formula; space group; case; theory; remark; result; expt.
HfSe6TiZr; Cm; in the unit cell of HfZrTiS6; rev-vdW-DF2; -; electronic DOS in a window of about ±0.2 eV centered on the Fermi energy 0.220 states/eV per atom; -
Ag3F7Ti; Cm; -; DFT (LDA); doubtful; hole effective mass (harmonic mean over directions) 3.839 m0; -
Cd2Mg5S4Se3; R3m; -; DFT-r2SCAN; -; formation enthalpy -1.34 eV/atom; -
C10H4Cl5NO2S; P-1; -; PBEsol+D3(BJ); doubtful; conduction-band effective mass 5.60 m0; -
As2MgSn2; Cmc2_1; +2% axial strain in the [100] direction; PET-OMat-S+D3(BJ) (machine-learned potential); -; volume per atom 23.8 Å^3/atom; -
chalcopyrite cadmium tin arsenide; -; biaxial ε∥ = +1.5%, (001) plane; DFT-r2SCAN; -; "lattice parameter a 6.237 Å; lattice parameter c 11.82 Å; density 5.505 g cm⁻³; average nearest-neighbor distance ⟨dNN⟩ 2.644 Å; shortest Cd–neighbor distance in the first coordination shell 2.676 Å; first-shell Cd bond distance (max.) 2.676 Å"; unstrained CdSnAs2 (chalcopyrite, I-42d): a = 6.089, c = 11.925 Å (298 K), density 5.72 g/cm³
Ti2Cl3Br3; Amm2; +3% biaxial strain in the (010) plane; r2SCAN+D3(BJ); -; "lattice parameter a 5.986 Å; b 10.93 Å; lattice parameter c 6.631 Å; density 3.381 g cm⁻³; average nearest-neighbor distance ⟨dNN⟩ 2.467 Å; shortest Br–neighbor distance in the first coordination shell 2.519 Å"; -
FeNiPd2; P4/mmm; -; DFT (LDA); -; computed band gap Eg 0.00 eV; -
americium oxychloride; P4/nmm; -; DFT-HSE06; doubtful; computed band gap Eg 2.28 eV; -
FeRh3; P63/mmc; on the lattice of NbRh3; DFT-r2SCAN; -; "average nearest-neighbor distance ⟨dNN⟩ 2.714 Å; ⟨dNN⟩ (Fe site, 12-fold coordination) 2.732 Å"; -
InBr; Cmcm; -4.5% biaxial strain in the (010) plane, other dimensions held; HSEsol; -; computed smallest valence-to-conduction band gap at the same k-point 1.128 eV; unstrained InBr (Cmcm): smallest direct gap 2.33 eV (2 K, polarised reflection)
AlB3NP3; Pm; -; BEEF-vdW; -; electronic DOS in a window of about ±0.2 eV centered on the Fermi energy 0.071 states/eV per atom; -
AlAu3Ge4Sr2; P-4m2; +0.8% axial strain in the [001] direction; DFT-PBEsol; -; volume per atom 20.8 Å^3/atom; -
As2Ba2Mg; Cmc2_1; -; DFT-PBEsol; -; volume per atom 31.6 Å^3/atom; -
Pb2FeMoO6; I4/m; -; DFT-r2SCAN; -; volume per atom 12.5 Å^3/atom; -
CH6N4O4; P2_1/c; at 2 GPa; r2SCAN+D3(BJ); doubtful; hole effective mass (harmonic mean over directions) 2.164 m0; -